First-principles data

VMo2WS8 (space group P3m1), As atom occupying a S lattice site (site 4 of 8), substituted fraction x = 1/24
functional: HSE06+D3(BJ)
total spin magnetic moment of the cell: 2.991 μ_B
largest local magnetic moment (spin contribution): 0.976 μ_B

AuLaS2 (space group Pmma), (0 0 1) face, 17.3-Å-thick slab
functional: r2SCAN meta-GGA
electron affinity χ: 3.9 eV

Ta2Co (space group I4/mcm)
functional: r2SCAN meta-GGA
lattice parameter a: 6.080 angstrom
c-axis lattice parameter: 4.965 angstrom
density: 15.23 g/cc
⟨d_NN⟩: 2.559 angstrom
minimum atomic pair distance r_min: 2.483 angstrom
measured: a = 6.116, c = 4.969 Å (diffraction)

Nb4N3 (space group Fmmm)
functional: HSEsol
mean atomic volume: 11 A^3/atom

ReRb2Cl6 (space group Fm-3m), (1 1 1) face, 23.0-Å-thick slab
functional: r2SCAN meta-GGA
remark: not the ground state
magnetic moment: 0.3 μ_B/atom

LaMg2As2, film with its surfaces parallel to the (10-11) planes, ~10 Å thick, indexed on the ordered crystal's axes, outermost As replaced by Bi
functional: WC
electronic density of states near the Fermi level (within about 0.2 eV): 0.541 states/eV per atom

NiNb8 (space group I4/mmm), (1 1 0) face, 6.8-Å-thick slab
functional: HSE06 hybrid DFT
remark: doubtful: it includes the strain energy of another functional's geometry
surface energy: 2.6 J/m2

CsC2N5 (space group C2/c), (001) surface, 12.0 Å film
functional: r2SCAN+SOC
ionization potential (IP): 6.8 eV

NbZrSe2Te2 (space group P2/m), Cl atom occupying a Te lattice site, substituted fraction x = 1/8
functional: DFT-LDA
remark: doubtful: it includes the strain energy of another functional's geometry
substitutional energy: -1.7 eV

GeSiC3 (space group Cm), B atom occupying a C lattice site (site 6 of 6), substituted fraction x = 1/18
functional: rSCAN
remark: doubtful: it includes the strain energy of another functional's geometry
substitutional energy: -2.5 eV

ZnSc6Se5 (space group C2/m), (0 1 0) face, 11.4-Å-thick slab
functional: HISS
work function Φ: 2.7 eV

NaIrPb2O6 (space group R3)
functional: DFT (PBEsol)
electronic density of states near the Fermi level (within about 0.4 eV): 0.388 states/eV per atom

RhInO3 perovskite, (0 0 1) face, 5.3-Å-thick slab
functional: SevenNet-l3i5+D3(BJ) (machine-learned potential)
surface energy: 1.4 J/m2

ordered SnMoS2.5Se1.5 (space group Cm), 2D sheet, 1L nanosheet
functional: HSE06+D3
⟨d_NN⟩: 2.445 angstrom
vertical distance between the top and bottom atoms: 4.144 angstrom
lattice parameter a: 3.399 angstrom
b-axis length: 12.21 angstrom

Al4Ni2RhIr (space group R-3m)
functional: vdW-DF2
remark: doubtful: it includes the strain energy of another functional's geometry
formation energy per atom: -0.7 eV per atom

Mo6NbTi (space group Amm2)
functional: BEEF-vdW
electronic density of states near the Fermi level (within about 0.4 eV): 0.650 states/eV per atom

PtRh4Ni3 (space group Pmm2)
functional: r2SCAN meta-GGA
electronic density of states near the Fermi level (within about 0.4 eV): 1.190 states/eV per atom
spin polarisation near the Fermi level: -22.51 %
largest local magnetic moment (spin contribution): 0.973 μ_B

BaSnS3 (space group Pnma), (001) surface, 21.8 Å film
functional: DFT-LDA
electron affinity χ: 3.8 eV

Pb2Ga2Au5 (space group C2/m)
functional: DFT (PBEsol)
electronic density of states near the Fermi level (within about 0.4 eV): 0.342 states/eV per atom
shear modulus (VRH average): 18.65 GPa
polycrystalline Young's modulus (Hill): 52.18 GPa
highest Γ-point phonon frequency of the simulation cell: 185.5 cm^-1
ν_VRH: 0.399
polycrystalline longitudinal sound velocity: 2.846 km/s

β1-potassium hexafluorouranate(IV), (10-10) face, 5.7-Å-thick slab
functional: HSE06 hybrid DFT
ionization potential (IP): 4.9 eV

Ga2InS2Se (space group Cm)
functional: PET-OMat-S+D3(BJ) (machine-learned potential)
bulk modulus B: 25 GPa

BiMnCuSe3 (space group P2_1/m)
functional: r2SCAN meta-GGA
remark: not the ground state
minimum atomic pair distance r_min: 2.437 angstrom

GaV2Ti2S8 (space group Imm2), (1 1 0) face, 4.8-Å-thick slab
functional: HSE06 hybrid DFT
magnetic moment: 0.4 μ_B/atom

AlTi5Rh2Cu4 (space group I4mm)
functional: r2SCAN meta-GGA
density: 7.051 g/cc
⟨d_NN⟩: 2.607 angstrom
lattice parameter a: 4.250 angstrom
c-axis lattice parameter: 18.94 angstrom
average distance d_avg from Al to the 14 nearest atoms: 2.794 angstrom
average distance d_avg from Ti to the 14 nearest atoms: 2.829 angstrom

VTaNb2Ge4Sb4 (space group I4mm)
functional: DFT (PBEsol)
mean atomic volume: 18 A^3/atom

AlZr3N (space group Cmcm)
functional: r2SCAN+SOC
electronic density of states near the Fermi level (within about 0.4 eV): 0.548 states/eV per atom

PdIrGe2 (space group Pmn2_1), (1 0 0) face, 5.4-Å-thick slab
functional: HSE06 hybrid DFT
work function Φ: 4.7 eV

IrCu (space group C2/m), (100) surface, 10.7 Å film
functional: HSE06 hybrid DFT
work function Φ: 5.0 eV

Zr5Rh2Pt (space group Fmmm), Fe substituting for Rh, 1 in 8
functional: r2SCAN+rVV10
electronic density of states near the Fermi level (within about 0.4 eV): 0.999 states/eV per atom

ordered Hg0.5Zn0.5Se0.5Te0.5 (space group Pmn2_1)
functional: PET-OMat-S (machine-learned potential)
mean atomic volume: 30 A^3/atom

Cu3Na2RbP2 (space group R-3m), neutral vacant Na site, pure-element reservoirs, 32-atom supercell
functional: HSE06 hybrid DFT
remark: doubtful: it includes the strain energy of another functional's geometry
ΔE_f: 2.0 eV

La2Ir4GaSi3 (space group P-4m2), neutral Si vacancy (5-fold site), 30-atom cell
functional: BLYP
electronic density of states near the Fermi level (within about 0.4 eV): 0.497 states/eV per atom